Task: estimate the MEAM (force field) result for L12 PdCu3 in Pm-3m (at 4.5 GPa).
Answer: volume 11.7 Å^3/atom
In the lab, PdCu3 (Pm-3m) at ambient pressure shows a volume of 12.56 Å³/atom (diffraction).

Q: What does HSE06 give for Pb4Ir2Pt2C3N in Fmmm, No. 69?
A: The formation enthalpy is 0.71 eV atom⁻¹.

Task: estimate the HSE06 result for VS in Pnma (-0.5% biaxial strain in the (001) plane).
Answer: theoretical bandgap 0.00 eV

Task: estimate the PET-OMat-S (machine-learned potential) result for Hg2SeS in P-4m2.
Answer: mixing enthalpy with respect to F-43m HgSe and F-43m HgS 4.719 meV atom⁻¹

Task: estimate the HSE06 result for Hf2NiGa in P4/mmm, No. 123.
Answer: density of states within about 0.2 eV of the Fermi energy 0.717 states/eV per atom and mean carrier speed at the Fermi energy 3.321 10⁵ m/s

Task: estimate the DD-PBE0 result for zincblende beryllium telluride.
Answer: theoretical min. direct gap 4.444 eV
In the lab, it shows a smallest direct gap of 4.1 eV (zinc blende, 300 K, optical reflection).

Task: estimate the r2SCAN result for Hf3GeO8 in C2/m, No. 12.
Answer: wavenumber of the lowest-lying optical phonon at the Brillouin zone centre (negative if imaginary) 68.79 cm⁻¹, mean κ_lat (T = 300 K) 10.08 W m-1 K-1 and mean phonon thermal conductivity κ_ph at room temperature, excluding phonon-isotope scattering 10.13 W m-1 K-1

Q: What does MACE-MPA-0 (machine-learned potential) give for TlInSeCl6 in I-4, No. 82 (-0.8% strain applied along the [001] axis)?
A: The E_strained − E_unstrained is 0.060 meV atom⁻¹ and the σ_uniaxial (tensile > 0) is -0.089 GPa.

Task: estimate the r2SCAN result for Pd5InSe in P4/mmm.
Answer: bulk resistivity at room temperature 32.2 micro-ohm cm

Task: estimate the r2SCAN result for cuprite cuprous oxide (+1.5% strain applied along the [111] axis).
Answer: a-axis length 4.247 Å, calculated density 6.206 g/cm3, mean NN distance 1.839 Å, smallest first-neighbour distance of copper 1.838 Å, longest Cu–neighbour distance in the first coordination sphere 1.841 Å and avg. transverse strain ε_T -0.723 %
Experimentally, unstrained Cu2O (Pn-3m) has a = 4.263 Å. Experimentally, unstrained Cu2O (cuprite, Pn-3m) has a density of 6.1 g/cm³ (specific gravity).

Q: What does r2SCAN give for MgV2Rh3 in P4/mmm, No. 123?
A: The formation enthalpy is -0.46 eV atom⁻¹.

Task: estimate the r2SCAN result for A15 V3Sn in Pm-3n (+1% biaxial strain in the (001) plane).
Answer: volume 15.2 Å^3/atom
Measurements on unstrained V3Sn (Pm-3n) find a volume of 15.35 Å³/atom (diffraction).

Task: estimate the PBEsol+DMFT result for Y3PdAg2 in P4/mmm, No. 123.
Answer: largest long-lived d-shell local moment in the paramagnetic state 0.015 μ_B, largest instantaneous d-electron local moment 0.744 μ_B and quasiparticle mass renormalization 1.002

Task: estimate the r2SCAN result for Ta2Co in I4/mcm, No. 140 ((001) in-plane biaxial strain of -3%).
Answer: theoretical bandgap 0.00 eV
When unstrained Ta2Co (C16, I4/mcm) is measured, the band gap is 0 eV (a metal, no gap).

Task: estimate the r2SCAN+D4 result for Zn5Se4Te in I-4m2, No. 119.
Answer: volume 23.6 Å^3/atom

Q: What does HSE06 give for ZnC2N2S2 in C2/m (remark: doubtful)?
A: The directionally averaged hole effective mass (harmonic mean) is 0.989 m0.